Calculations on MnCo in Pm-3m (+2.4% biaxial strain in the (110) plane) with optB88-vdW yield a computed VBM–CBM gap of 0.00 eV.
With HSE06, we obtain for lanthanum zinc titanate (La2ZnTiO6) in R-3 a computed VBM–CBM gap of 4.92 eV. In experiments on La2ZnTiO6 (P21/c), the band gap is 3.9 eV (powder, diffuse reflectance).
With r²SCAN+D3(BJ), we obtain for VPtSSe3 in Pm a computed VBM–CBM gap of 0.00 eV.
Calculations on CuAsS in P-3m1 with HSE06 yield a computed VBM–CBM gap of 0.00 eV.
Calculations on Ti2NiB2 in P4/mbm (on the lattice of Ti2RuB2) with GGA-PBEsol yield a computed VBM–CBM gap of 0.00 eV.
With DD-r²SCANH, we obtain for Ag2InBS4 in I-4 (on the lattice of Ag2GaBS4) a computed VBM–CBM gap of 2.72 eV.
Calculations on BaCaSnO4 in Cmcm with HSE06 yield a computed VBM–CBM gap of 4.36 eV.
With HSE06, we obtain for BaMgHfSe4 in P4/nbm a computed VBM–CBM gap of 3.54 eV.